{"compound": "SnCSi6", "space_group": "#111", "system": "under biaxial strain of -1.5% in the (001) plane", "method": "LAK", "remark": "doubtful: the gap is so narrow that the bands may be crossed or inverted", "calculated electronic band gap [eV]": 0.12}
{"compound": "CoNi4Si10", "space_group": "#139", "system": "under biaxial strain of +1% in the (001) plane", "method": "r2SCAN+rVV10", "calculated electronic band gap [eV]": 0.00}
{"compound": "Zr2Pd3AlCl2", "space_group": "I-4m2", "system": "at 2 GPa", "method": "PBE+D3(BJ)", "calculated electronic band gap [eV]": 0.00}
{"compound": "GeSb2SeTe3", "space_group": "Cm", "method": "HSE06@PBE", "remark": "doubtful: the step to a band edge, which was taken from another method's bands, may not hold here", "calculated electronic band gap [eV]": 0.30}
{"compound": "CdHgZn2Se4", "space_group": "#156", "method": "PBE0", "calculated electronic band gap [eV]": 1.54}
{"compound": "baddeleyite (zirconia)", "system": "under uniaxial strain of -1% in the [010] direction", "method": "DFT (PBE)", "calculated electronic band gap [eV]": 3.68, "experiment": "unstrained ZrO2 (P21/c): band gap 5.5 eV"}
{"compound": "rhombohedral barium titanate", "method": "hybrid DFT (HSE06)", "calculated electronic band gap [eV]": 3.96, "experiment": "BaTiO3 (P4mm): band gap 3.3 eV (n-type)"}
{"compound": "Rb4PtNiH4", "space_group": "#123", "system": "using the K4PtNiH4 cell parameters", "method": "DFT (PBEsol)", "calculated electronic band gap [eV]": 0.20}
{"compound": "BaCaSb4O12", "space_group": "P-31m", "method": "PBE0@PBE", "calculated electronic band gap [eV]": 5.43}
{"compound": "ordered In0.5Al0.5N", "space_group": "#123", "method": "GW (G₀W₀@PBE)", "calculated electronic band gap [eV]": 1.89, "experiment": "In0.5Al0.5N (alloy, wurtzite, P63mc): optical gap 2.56 eV (film, sputtered on sapphire, degenerate n-type 10^20-10^21 cm-3, Burstein-Moss shifted)"}
{"compound": "NbWMo2Se8", "space_group": "P3m1", "system": "-3% biaxial strain in the (0001) plane", "method": "r2SCAN+rVV10", "calculated electronic band gap [eV]": 0.00}
{"compound": "ordered AlAs0.5Sb0.5", "space_group": "#160", "system": "applied [1-100]–[0001] shear of +4.5%", "method": "PBEsol+D3(BJ)", "calculated electronic band gap [eV]": 0.30}
{"compound": "Hf2Ta2NbC5", "space_group": "R-3m", "system": "+2% biaxial strain in the (0001) plane, other dimensions held", "method": "DFT (PBEsol)", "calculated electronic band gap [eV]": 0.00}
{"compound": "cubic CsO4Cl", "system": "under uniaxial strain of +0.5% in the [110] direction", "method": "HSE06@PBE", "calculated electronic band gap [eV]": 7.21}
{"compound": "titanium orthosilicate (TiSiO4)", "space_group": "#51", "system": "under biaxial strain of +0.75% in the (001) plane", "method": "TPSS", "calculated electronic band gap [eV]": 3.41}
{"compound": "α-PbO2-type tin dioxide", "space_group": "#60", "method": "DFT (PBE)", "calculated electronic band gap [eV]": 0.60, "experiment": "SnO2 (Pbcn): band gap 3.74 eV (film, optical transmission)"}
{"compound": "wurtzite InAs", "space_group": "P63mc", "method": "DFT (r2SCAN)", "remark": "doubtful: the gap is so narrow that the bands may be crossed or inverted", "calculated electronic band gap [eV]": 0.14, "experiment": "InAs (wurtzite, P63mc): band gap 0.44 eV (nanostructure, 300 K, polarized photocurrent spectroscopy)"}
{"compound": "Ba3RuTi2O9", "space_group": "#123", "method": "DFT (PBE)", "calculated electronic band gap [eV]": 0.00}
{"compound": "tungsten disulfide (WS2)", "system": "ultrathin sheet", "method": "DFT (r2SCAN)", "calculated electronic band gap [eV]": 1.88}
{"compound": "HfZr2TiN4", "space_group": "#12", "system": "under uniaxial strain of +1% in the [001] direction", "method": "vdW-DF-cx", "calculated electronic band gap [eV]": 0.00}
{"compound": "Ge3Si7", "space_group": "Cm", "method": "PBE0@PBE", "calculated electronic band gap [eV]": 1.68, "experiment": "Si0.70Ge0.30 (alloy, amorphous): optical gap 1.5 eV (film, hydrogenated amorphous alloy)"}
{"compound": "calcium titanate (CaTiO3)", "space_group": "#160", "method": "GW (G₀W₀@PBE)", "calculated electronic band gap [eV]": 4.07, "experiment": "CaTiO3 (Pnma): band gap 3.6 eV (approximate)"}
{"compound": "ordered AlP0.75As0.25", "space_group": "#38", "system": "under uniaxial strain of +1.2% in the [010] direction", "method": "GW (G₀W₀@PBE)", "calculated electronic band gap [eV]": 2.07}
{"compound": "SnPbS2", "space_group": "P4/nmm", "method": "DFT (r2SCAN)", "calculated electronic band gap [eV]": 1.10, "experiment": "SnPbS2 (Pnma): optical gap 1.05 eV"}